{"compound": "thortveitite (Sc2Si2O7)", "system": "-3% biaxial strain parallel to (100)", "method": "DFT (PBEsol)", "calculated lowest direct band-gap energy E_dir [eV]": 4.831}
{"compound": "Cd3Zn2STe4", "space_group": "No. 8", "method": "hybrid DFT (HSE06)", "calculated lowest direct band-gap energy E_dir [eV]": 1.584}
{"compound": "Ag2InGaS4", "space_group": "I-42m", "method": "DFT (r2SCAN)", "calculated lowest direct band-gap energy E_dir [eV]": 0.867}
{"compound": "BiSb3STe5", "space_group": "No. 6", "system": "uniaxial strain ε = -1.2% along [001]", "method": "vdW-DF-cx", "remark": "doubtful: the gap is so narrow that the bands may be crossed or inverted", "calculated lowest direct band-gap energy E_dir [eV]": 0.101}
{"compound": "PbMgSe2", "space_group": "No. 160", "method": "B1WC", "calculated lowest direct band-gap energy E_dir [eV]": 2.597}
{"compound": "MgZn3S4", "space_group": "No. 215", "method": "hybrid DFT (HSE06)", "calculated lowest direct band-gap energy E_dir [eV]": 3.522, "observed": "Zn0.75Mg0.25S (alloy, P63mc): band gap = 3.95 eV (film, 300 K, optical transmission)"}
{"compound": "In4As2NP", "space_group": "No. 8", "system": "pressure: 0.5 GPa", "method": "r²SCANh", "calculated lowest direct band-gap energy E_dir [eV]": 0.196}
{"compound": "Mg3ZnO4", "space_group": "No. 25", "system": "pressure: 8 GPa", "method": "LC-ωPBE", "calculated lowest direct band-gap energy E_dir [eV]": 10.27}
{"compound": "Cd2HgSTe2", "space_group": "No. 44", "method": "evGW0@r²SCAN", "calculated lowest direct band-gap energy E_dir [eV]": 0.817}
{"compound": "K2ZnPbO4", "space_group": "No. 10", "system": "at the lattice parameters of K2CdPbO4", "method": "evGW@r²SCAN", "calculated lowest direct band-gap energy E_dir [eV]": 2.705}
{"compound": "CsInH4", "space_group": "No. 216", "method": "SCAN+rVV10", "calculated lowest direct band-gap energy E_dir [eV]": 4.547}
{"compound": "monoclinic BaCO3", "space_group": "No. 11", "method": "hybrid DFT (HSE06)", "calculated lowest direct band-gap energy E_dir [eV]": 6.449}
{"compound": "K2MgSiTe4", "space_group": "No. 82", "method": "rMGGAC", "calculated lowest direct band-gap energy E_dir [eV]": 2.351}
{"compound": "NaBrF2", "space_group": "No. 194", "system": "pressure: 16 GPa", "method": "evGW0@PBEsol", "calculated lowest direct band-gap energy E_dir [eV]": 4.205}
{"compound": "Li3PSe4", "space_group": "P-43m", "system": "on the lattice of Li3PS4", "method": "DD-r²SCANH", "calculated lowest direct band-gap energy E_dir [eV]": 4.007}
{"compound": "SrCaPb2TeS3", "space_group": "No. 6", "system": "at the lattice parameters of SrCaSn2TeS3", "method": "r²SCAN+rVV10", "calculated lowest direct band-gap energy E_dir [eV]": 1.978}
{"compound": "Be2HgSSe2", "space_group": "Cmc21", "method": "hybrid DFT (HSE06)", "calculated lowest direct band-gap energy E_dir [eV]": 2.854}
{"compound": "MgZn2S3", "space_group": "P3m1", "method": "CAM-B3LYP", "calculated lowest direct band-gap energy E_dir [eV]": 6.257}
{"compound": "Sr3SSe2", "space_group": "No. 71", "method": "hybrid DFT (HSE06)", "calculated lowest direct band-gap energy E_dir [eV]": 3.566}
{"compound": "Al6GaP4As3", "space_group": "No. 160", "method": "GW (G0W0@r²SCAN)", "calculated lowest direct band-gap energy E_dir [eV]": 2.873}
{"compound": "CsCaLaCl6", "space_group": "No. 149", "system": "at the lattice parameters of CsCaLaBr6", "method": "DSH", "calculated lowest direct band-gap energy E_dir [eV]": 9.275}
{"compound": "H4SnP2F2", "space_group": "No. 12", "method": "HSE06+D3(BJ)", "calculated lowest direct band-gap energy E_dir [eV]": 2.370, "hole effective mass (harmonic mean over directions) [m_0]": 0.451}
{"compound": "Sr3Sc2Cu2O5S2", "space_group": "I4/mmm", "method": "hybrid DFT (HSE06)", "calculated lowest direct band-gap energy E_dir [eV]": 3.046, "observed": "optical gap = 3.1 eV (polycrystal, direct, bulk sample)"}
{"compound": "InGaAlBAs4", "space_group": "No. 82", "system": "at the lattice parameters of InGaAlBP4", "method": "PBE0", "calculated lowest direct band-gap energy E_dir [eV]": 2.089}
{"compound": "Sc2AlN3", "space_group": "No. 139", "method": "PBE0-1/3", "calculated lowest direct band-gap energy E_dir [eV]": 2.836}
{"compound": "In2GeI4", "space_group": "C2/m", "method": "DFT (PBEsol)", "calculated lowest direct band-gap energy E_dir [eV]": 0.809}
{"compound": "ScAlN2", "space_group": "No. 123", "method": "DFT (PBEsol)", "calculated lowest direct band-gap energy E_dir [eV]": 0.574}
{"compound": "Cs3KRb2Au3Br3", "space_group": "No. 8", "system": "at the lattice parameters of Cs3KRb2Au3Cl3", "method": "hybrid DFT (HSE06)", "calculated lowest direct band-gap energy E_dir [eV]": 3.418}
{"compound": "Bi2Ti4O11", "space_group": "No. 12", "system": "uniaxial strain ε = +1% along [010]", "method": "HSE12", "calculated lowest direct band-gap energy E_dir [eV]": 4.440}
{"compound": "SiGe3", "space_group": "R3m", "system": "+3% biaxial strain in the (0001) plane, other dimensions held", "method": "r²SCAN50", "calculated lowest direct band-gap energy E_dir [eV]": 2.499, "strain-induced change in total energy [meV atom⁻¹]": 27.32, "average in-plane normal stress (+ tensile, − compressive) [GPa]": 6.374}
{"compound": "AgPbAlTe3", "space_group": "No. 8", "method": "TM", "calculated lowest direct band-gap energy E_dir [eV]": 1.052}
{"compound": "Hg3As2I2", "space_group": "No. 12", "system": "pressure: 3 GPa", "method": "HSE06+D3(BJ)", "calculated lowest direct band-gap energy E_dir [eV]": 0.242}